Calculated properties

Calculations on ScCs2FrF6 [I4/m, No. 87] with r²SCAN+SOC yield a volume per atom of 22.4 Å³ per atom.
With BEEF-vdW, we obtain for Pb3MgS3Se [R3m, No. 160] a directional harmonic mean hole mass ⟨1/mh*⟩⁻¹ of 0.227 m₀.
With r²SCAN, we obtain for ordered Mg0.5Zn1.5Pd [P6/mmm, No. 191] a product of resistivity and electron mean free path along the c direction of 7.839 10⁻¹⁶ Ω m².
Calculations on CdPtW [P4/nmm, No. 129] with HSE06 yield a density of electronic states g(E) within roughly 0.2 eV on either side of the Fermi level of 0.344 states/eV per atom.
Calculations on Nb2Mg3O8 [C2/m, No. 12] with HISS yield an elastic Debye temperature θD of 550.9 K.
Calculations on W2HfN [Cmmm, No. 65] with PET-OMat-S (machine-learned potential) (remark: without LO-TO splitting) yield a highest optical phonon frequency at Γ of 566 cm-1.
Calculations on SnTiZn2O6 [R3, No. 146] (in the unit cell of Zn2HfSnO6) with evGW0@r²SCAN yield a calculated band gap of 4.48 eV.
Calculations on GeSi3 [Cm] with r²SCAN (remark: without LO-TO splitting) yield a highest optical phonon frequency at Γ of 501 cm-1. Experiment gives Si0.75Ge0.25 (diamond-type random alloy, Fd-3m) a highest zone-centre phonon of 502 cm⁻¹ (film, 300 K, Raman scattering).
Calculations on ordered IrIn0.5Ga0.5 [P4/mmm, No. 123] with vdW-DF-cx (remark: without LO-TO splitting) yield a highest optical phonon frequency at Γ of 235 cm-1.
Calculations on Cu2CoSrO4 [P4/mmm, No. 123] with GGA-PBEsol (remark: doubtful: the cell and its end members may not have kept one structure) yield an enthalpy of mixing ΔH_mix from the P4/mmm end members SrCu3O4 and SrCo3O4 of -31.80 meV atom⁻¹.
Calculations on Rh3Ga [I4/mmm, No. 139] with HISS yield a calculated band gap of 0.00 eV.
With r²SCAN, we obtain for Mg2BaO3 [Immm, No. 71] a volume per atom of 13.2 Å³ per atom.
Calculations on TaLaBa2O6 [C2/m, No. 12] with r²SCAN yield an average nearest-neighbor distance around Ba (CN = 5) of 2.787 angstrom.
Calculations on NiLa2N2 [I4/mmm, No. 139] with HSE06 (remark: without LO-TO splitting) yield a highest optical phonon frequency at Γ of 536 cm-1.
Calculations on PbSnIn2 [I-4m2, No. 119] with HSE06 yield a volume per atom of 28.0 Å³ per atom.
Calculations on Ca2LiPSe [P4/mmm, No. 123] ((001) biaxial strain, ε = -1.5%) with PET-OMat-S (machine-learned potential) yield a volume per atom of 25.7 Å³ per atom.
With LDA, we obtain for NaSc2BiO6 [R3] a volume per atom of 12.3 Å³ per atom.
With r²SCAN, we obtain for ordered GeS1.75Te0.25 [R3m, No. 160] a formation enthalpy of -0.18 eV atom⁻¹.
With rVV10, we obtain for BaSeSO6 [R3] (-0.8% biaxial strain in the (0001) plane) a volume per atom of 21.6 Å³ per atom.
With SOGGA, we obtain for PdCuAs [F-43m, No. 216] a density of electronic states g(E) within roughly 0.2 eV on either side of the Fermi level of 0.499 states/eV per atom and a Fermi-surface average of vF of 7.847 10⁵ m/s.
Calculations on LaBi2O4Br [P4/mmm] (+1.6% uniaxial strain along [100], other dimensions held) with r²SCAN+D3(BJ)-ATM (remark: without LO-TO splitting) yield a highest optical phonon frequency at Γ of 507 cm-1.
With HSE06, we obtain for CdNaRb2F6 [Fm-3m, No. 225] a formation enthalpy of -2.31 eV atom⁻¹.
Calculations on AuLiCs2F6 [I4/mmm, No. 139] (+2.25% shear, axes [110] and [001]) with r²SCAN+D3(BJ) yield a static εr of 10.4.
With PET-MAD-S 1.6 (machine-learned potential), we obtain for LiLaCaS3 [C2/m, No. 12] a volume per atom of 23.4 Å³ per atom.
Calculations on Cu3Ni2Al [P6/mmm, No. 191] with AM05 yield a density of electronic states g(E) within roughly 0.2 eV on either side of the Fermi level of 0.474 states/eV per atom.
Calculations on Au2Mo3V3 [R32, No. 155] (in the unit cell of V3Mo3Ni2) with GGA-PBEsol yield a calculated band gap of 0.00 eV.
With HSEsol, we obtain for Au3Ni [P4/mmm, No. 123] a calculated band gap of 0.00 eV.
With PET-MAD-S 1.6+D3(BJ) (machine-learned potential), we obtain for CsClF6 [R-3m, No. 166] (uniaxial strain ε = +1% along [11-20]) a volume per atom of 17.1 Å³ per atom.
With r²SCAN, we obtain for BaSr5Si2O10 [Fmm2] (-3.6% biaxial strain in the (001) plane, other dimensions held) an elastic strain energy of 28.88 meV atom⁻¹ and a mean in-plane normal stress in the tension-positive convention of -9.604 GPa.
With GGA-PBEsol, we obtain for D022 Ni3W a bulk modulus K of 277 GPa.
With MACE-MPA-0+D3(BJ) (machine-learned potential), we obtain for CuAgTe4O10 [P-1] a volume per atom of 14.6 Å³ per atom.
Calculations on WSrF6 [P312, No. 149] with LDA (remark: without LO-TO splitting) yield a highest optical phonon frequency at Γ of 646 cm-1.